Within PET-OMAD-S (machine-learned potential), TaNb2Si4Ge2 (space group #1) is found to have a ΔEf of -0.54 eV/atom. Within HSE06, a neutral N vacancy (site 5 of 8) in In3Al5N8 (space group Cm) (48-atom cell, from the pure elements) (remark: doubtful: it includes the strain energy of another functional's geometry) is found to have a defect formation enthalpy ΔHf of 2.47 eV. Within SevenNet-0 (machine-learned potential), the (100) facet of BiGaO3 (space group #62) (film thickness 8.4 Å) is found to have a surface formation energy of 0.59 J m⁻². Within PBEsol, a (100)-oriented slab of ordered Mn2Ga0.5Al0.5 (thickness ≈ 8 Å, indexed as {110} in the underlying tetragonal cell, In substituted for the outermost Al) (remark: doubtful) is found to have a density of states N(E) averaged over approximately EF ± 0.2 eV of 0.693 states/eV per atom, a spin polarization near the Fermi level of 14.33 % and a largest atomic spin magnetic moment of 1.511 Bohr magnetons. Within rev-vdW-DF2, a sheet of Ni5AsTe2 (space group I4/mmm) (3 layers) is found to have a vacuum work function of 4.33 eV. Cu2Cr3TaS8 (space group #166) was studied in PBEsol (remark: not the ground state), where its density of states N(E) averaged over approximately EF ± 0.4 eV equals 0.315 states/eV per atom, its spin polarization near the Fermi level equals 23.13 % and its largest atomic spin magnetic moment equals 2.580 Bohr magnetons. A neutral Si vacancy in CdSnSiO5 (space group C2/c) (48-atom cell, from the pure elements) was studied in PET-OMat-S (machine-learned potential), where its defect formation enthalpy ΔHf equals 11.89 eV. Within rev-vdW-DF2, ordered W2SnTe0.5S3.5Se2 (space group #1) is found to have a mass density of 7.030 g/cm^3, a mean nearest-neighbour (NN) spacing of 2.482 Å, an a-axis lattice constant of 6.634 Å, a unit cell dimension b of 7.272 Å, a lattice constant c of 9.556 Å and a mean separation ⟨d⟩ between sulfur and its 3 closest neighbors of 2.538 Å. Al_Mg in MgPt2 (space group #141) (1 in every 8 substituted) was studied in LDA, where its density of states N(E) averaged over approximately EF ± 0.4 eV equals 0.449 states/eV per atom. Pt_Ir (next to 12 Ir) in CrIr7 (space group #225) (1 in every 28 substituted) was studied in r2SCAN, where its density of states N(E) averaged over approximately EF ± 0.4 eV equals 0.789 states/eV per atom, its spin polarization near the Fermi level equals 15.80 % and its largest atomic spin magnetic moment equals 2.744 Bohr magnetons. Within r2SCAN, W_Mn in TiVCrMn (space group #99) (1 in every 8 substituted) is found to have an a-axis lattice constant of 2.934 Å, a lattice constant c of 5.949 Å, an average bond length at the dopant site (14 nearest neighbors) of 2.755 Å and a relative change in volume per atom of 1.591 %. The (100) facet of GdCoSi3 (space group #107) (film thickness 4.0 Å) was studied in r2SCAN, where its vacuum work function equals 4.20 eV. The (100) facet of Hg3SSe2 (space group #36) (film thickness 6.4 Å) was studied in HSE06, where its theoretical lowest direct band-gap energy E_dir equals 1.937 eV. Within BEEF-vdW, a neutral Pt vacancy in Pt2Te3 (space group R-3c) (30-atom cell, Te-rich) (remark: doubtful: it includes the strain energy of another functional's geometry) is found to have a defect formation enthalpy ΔHf of -0.22 eV. The (110) facet of Hf5Mn4Ru (space group #123) (film thickness 6.7 Å) was studied in HSE06, where its density of states N(E) averaged over approximately EF ± 0.2 eV equals 0.623 states/eV per atom, its spin polarization near the Fermi level equals -22.52 % and its largest atomic spin magnetic moment equals 4.042 Bohr magnetons. The (010) surface of PtNiCu2Al6 (space group Cm) (8.3 Å film) was studied in LDA, where its theoretical energy band gap equals 0.00 eV. An atomically thin sheet of Cr3CoTe8 (space group #12) (layer count 2) was studied in r2SCAN+rVV10, where its cleavage energy Ecl equals 0.50 J m⁻². Neutral antisite vanadium on the In sublattice in NbV4In (space group #216) (24-atom host supercell) was studied in r2SCAN, where its density of states N(E) averaged over approximately EF ± 0.4 eV equals 1.108 states/eV per atom. Within r2SCAN, NaGeSb (space group P63mc) is found to have an a-axis lattice constant of 4.053 Å and a lattice constant c of 11.73 Å. Fe6Co (space group #148) was studied in EAM (force field), where its atomic volume equals 11.6 Å3/atom. Within r2SCAN, the (110) facet of Mg3Sc4Hf (space group #123) (film thickness 11.4 Å) is found to have a density of states N(E) averaged over approximately EF ± 0.2 eV of 1.216 states/eV per atom. Within r2SCAN+rVV10, the (100) facet of FeRhCo2 (space group #119) (film thickness 7.2 Å) is found to have a vacuum work function of 4.54 eV. ordered Ba0.5Sr0.25Ca0.25Te (space group #10) was studied in PBEsol, where its average electron effective mass equals 0.35 m_0. CsGdZnTe3 (space group Cmcm) was studied in PBEsol, where its a-axis lattice constant equals 4.377 Å, its unit cell dimension b equals 16.76 Å and its lattice constant c equals 11.58 Å. When it is measured, a = 4.416, b = 16.715, c = 11.699 Å (153 K, X-ray diffraction, on the paper's own axes).